Task: estimate the r2SCAN result for SrMg2Sb2 [I4/mmm, tetragonal].
Answer: mean atomic volume 29.4 A^3/atom
Experiment gives SrMg2Sb2 (P-3m1) a volume of 29.96 Å³/atom (diffraction).

Q: What does HSE06 give for Cs3As2Cl9 [P-3m1, trigonal]?
A: The calculated minimum direct band gap is 3.438 eV.